Calculated properties

Compound & Space group & System & Functional & Remark & Result & measured \\
\hline
monoclinic Co$_{6}$PtNi & C2/m & +2.4% [100] uniaxial strain & HSE06 & - & density of states N(E) averaged over approximately E$_{F}$ ± 0.2 eV 0.296 states/eV per atom; spin polarization around the Fermi energy -32.14 %; largest local spin magnetic moment μ$_{spin}$ 2.198 Bohr magnetons & - \\
Zr3TiAs4 & P3m1 & - & HSE06 & - & density of states N(E) averaged over approximately E$_{F}$ ± 0.2 eV 0.265 states/eV per atom & - \\
monoclinic FePtNi$_{4}$ & C2/m & - & MVS & - & density of states N(E) averaged over approximately E$_{F}$ ± 0.2 eV 0.765 states/eV per atom; spin polarization around the Fermi energy -65.62 %; largest local spin magnetic moment μ$_{spin}$ 3.123 Bohr magnetons & - \\
ZrFeRhTl & F-43m & - & LDA & - & density of states N(E) averaged over approximately E$_{F}$ ± 0.2 eV 0.333 states/eV per atom; avg. Fermi velocity v$_{F}$ 2.621 10⁵ m/s & - \\
tetragonal PrCuAl$_{3}$ & I4mm & - & HSE06 & - & density of states N(E) averaged over approximately E$_{F}$ ± 0.2 eV 0.226 states/eV per atom; spin polarization around the Fermi energy -7.33 %; largest local spin magnetic moment μ$_{spin}$ 2.025 Bohr magnetons & - \\
tetragonal Li$_{4}$RuO$_{4}$ & I4/m & - & PBEsol+SOC & - & density of states N(E) averaged over approximately E$_{F}$ ± 0.2 eV 0.340 states/eV per atom; largest local spin magnetic moment μ$_{spin}$ 1.870 Bohr magnetons; maximum absolute local orbital moment 0.012 Bohr magnetons & - \\
rhombohedral ZrTiV$_{3}$Fe & R3m & - & r²SCAN & - & density of states N(E) averaged over approximately E$_{F}$ ± 0.2 eV 0.916 states/eV per atom & - \\
orthorhombic Mo$_{3}$Pt$_{4}$Co & Cmm2 & - & HSE06 & - & density of states N(E) averaged over approximately E$_{F}$ ± 0.2 eV 0.488 states/eV per atom; G$_{VRH}$ 109.5 GPa; VRH Young's modulus 290.6 GPa; ν (Hill average) 0.327; polycrystalline longitudinal elastic wave velocity v$_{l}$ 5.155 km s⁻¹; transverse elastic wave velocity in the polycrystal 2.614 km s⁻¹ & - \\
Hf2PtGe & P21/m & +1% biaxial strain in the (001) plane & HSE06 & - & density of states N(E) averaged over approximately E$_{F}$ ± 0.2 eV 0.451 states/eV per atom; strain energy E$_{s}$ 3.048 meV per atom; average in-plane normal stress (+ tensile, − compressive) 2.471 GPa & - \\
Sc2Ti2MoAl3 & I-4m2 & - & r²SCAN & - & density of states N(E) averaged over approximately E$_{F}$ ± 0.2 eV 0.572 states/eV per atom & - \\
RhAg3Cu4 & P2/m & +0.8% biaxial strain in the (001) plane & PBEsol & - & density of states N(E) averaged over approximately E$_{F}$ ± 0.2 eV 0.477 states/eV per atom; strain energy E$_{s}$ 1.547 meV per atom; average in-plane normal stress (+ tensile, − compressive) 2.144 GPa & - \\
cubic Y$_{6}$In$_{2}$O & Fm$\bar{3}$m & - & AM05 & - & density of states N(E) averaged over approximately E$_{F}$ ± 0.2 eV 0.843 states/eV per atom & - \\
rhombohedral Sc$_{4}$RhCo$_{2}$Hg & R$\bar{3}$m & - & HSE06 & - & density of states N(E) averaged over approximately E$_{F}$ ± 0.2 eV 0.354 states/eV per atom; spin polarization around the Fermi energy 17.66 %; largest local spin magnetic moment μ$_{spin}$ 1.886 Bohr magnetons & - \\
tetragonal FePt$_{2}$Ni & P4/mmm & (001)-plane biaxial strain: -0.75% & rMS-RPBEl & - & density of states N(E) averaged over approximately E$_{F}$ ± 0.2 eV 0.650 states/eV per atom; avg. Fermi velocity v$_{F}$ 4.190 10⁵ m/s; spin polarization around the Fermi energy -54.79 %; largest local spin magnetic moment μ$_{spin}$ 3.340 Bohr magnetons; strain energy E$_{s}$ 1.719 meV per atom; average in-plane normal stress (+ tensile, − compressive) -2.656 GPa & - \\
hexagonal Mn$_{3}$N & P6$_{3}$22 & (10$\bar{1}$0)-plane biaxial strain: +0.8% & r²SCAN & - & density of states N(E) averaged over approximately E$_{F}$ ± 0.2 eV 0.399 states/eV per atom; spin polarization around the Fermi energy 4.99 %; largest local spin magnetic moment μ$_{spin}$ 3.201 Bohr magnetons; strain energy E$_{s}$ 1.020 meV per atom; average in-plane normal stress (+ tensile, − compressive) 2.238 GPa & - \\
tetragonal TaRh & P4/mmm & - & optB88-vdW & - & density of states N(E) averaged over approximately E$_{F}$ ± 0.2 eV 0.762 states/eV per atom; avg. Fermi velocity v$_{F}$ 6.257 10⁵ m/s & - \\
orthorhombic Ca$_{4}$Ga$_{3}$Ge & Pmm2 & - & r²SCAN & - & density of states N(E) averaged over approximately E$_{F}$ ± 0.2 eV 0.554 states/eV per atom & - \\
YS2 & P42/mnm & - & PBEsol & - & density of states N(E) averaged over approximately E$_{F}$ ± 0.2 eV 1.214 states/eV per atom & - \\
hexagonal zirconium monosulfide & P$\bar{6}$2m & - & SCAN & - & density of states N(E) averaged over approximately E$_{F}$ ± 0.2 eV 0.285 states/eV per atom & - \\
cubic TiCo$_{4}$Cu & F$\bar{4}$3m & - & r²SCAN & doubtful & density of states N(E) averaged over approximately E$_{F}$ ± 0.2 eV 0.959 states/eV per atom; spin polarization around the Fermi energy -53.02 %; G$_{VRH}$ 65.50 GPa; VRH Young's modulus 174.9 GPa; c$_{11}$ 240.7 GPa; c$_{12}$ 144.8 GPa & - \\
bcc Fe & Im-3m & - & WC & - & density of states N(E) averaged over approximately E$_{F}$ ± 0.2 eV 0.964 states/eV per atom; avg. Fermi velocity v$_{F}$ 4.561 10⁵ m/s; spin polarization around the Fermi energy 36.70 %; largest local spin magnetic moment μ$_{spin}$ 2.059 Bohr magnetons & ordered moment 2.2 μB (for Fe, neutron scattering) \\
cubic NbRh$_{7}$ & Fm$\bar{3}$m & - & r²SCAN & - & density of states N(E) averaged over approximately E$_{F}$ ± 0.2 eV 0.979 states/eV per atom & - \\
tetragonal TaW$_{7}$ & P4/mmm & - & LAK & - & density of states N(E) averaged over approximately E$_{F}$ ± 0.2 eV 0.300 states/eV per atom & - \\
orthorhombic GdNiIn$_{2}$ & Cmcm & - & r²SCAN & - & density of states N(E) averaged over approximately E$_{F}$ ± 0.2 eV 0.431 states/eV per atom; spin polarization around the Fermi energy -23.57 %; largest local spin magnetic moment μ$_{spin}$ 6.910 Bohr magnetons & - \\
cubic strontium cobalt tungstate & Fm$\bar{3}$m & (001)-plane biaxial strain: +0.8% & PBEsol & - & density of states N(E) averaged over approximately E$_{F}$ ± 0.2 eV 0.431 states/eV per atom; spin polarization around the Fermi energy -96.99 %; largest local spin magnetic moment μ$_{spin}$ 2.592 Bohr magnetons; strain energy E$_{s}$ 1.058 meV per atom; average in-plane normal stress (+ tensile, − compressive) 1.926 GPa & unstrained Sr2CoWO6 (P21/c): ordered moment 2.35 μB (powder, for Co, 4 K, neutron diffraction) \\
tetragonal Sc$_{5}$Ag$_{4}$Zn & P4/mmm & -4.5% [110] uniaxial strain, lateral dimensions fixed & r²SCAN & - & density of states N(E) averaged over approximately E$_{F}$ ± 0.2 eV 0.714 states/eV per atom; longitudinal stress in uniaxial tension (+) or compression (−) -7.175 GPa & - \\
rock-salt niobium monocarbide & Fm$\bar{3}$m & (110)-plane biaxial strain: -0.8% & WC & - & density of states N(E) averaged over approximately E$_{F}$ ± 0.2 eV 0.365 states/eV per atom; avg. Fermi velocity v$_{F}$ 8.063 10⁵ m/s & - \\
rhombohedral GeNS$_{3}$ & R$\bar{3}$ & in the unit cell of SnNS$_{3}$ & LDA & doubtful & density of states N(E) averaged over approximately E$_{F}$ ± 0.2 eV 0.241 states/eV per atom & - \\
tetragonal ordered InAlAs$_{0.5}$P$_{2.5}$ & I$\bar{4}$m2 & - & LDA & doubtful & density of states N(E) averaged over approximately E$_{F}$ ± 0.2 eV 0.110 states/eV per atom & - \\
tetragonal Sc$_{3}$CoAg$_{2}$ & P4/mmm & (001)-plane biaxial strain: +0.75% & PBEsol & - & density of states N(E) averaged over approximately E$_{F}$ ± 0.2 eV 0.845 states/eV per atom; spin polarization around the Fermi energy -1.20 %; largest local spin magnetic moment μ$_{spin}$ 0.675 Bohr magnetons; MAE per atom (> 0 for easy axis) 0.010 meV per atom; magneto-crystalline anisotropy energy (MAE) per volume (positive values favour an easy axis) 0.087 MJ/m³; orbital moment of the most magnetic element 0.041 Bohr magnetons & - \\
orthorhombic Ca$_{2}$PtPdPb$_{4}$ & Amm2 & in the unit cell of Ba$_{2}$PtPdPb$_{4}$ & vdW-DF-C09 & - & density of states N(E) averaged over approximately E$_{F}$ ± 0.2 eV 0.466 states/eV per atom & - \\
orthorhombic ordered In$_{0.25}$Ga$_{0.25}$Al$_{0.5}$P & P222 & - & HSE06 & - & density of states N(E) averaged over approximately E$_{F}$ ± 0.2 eV 0.277 states/eV per atom & - \\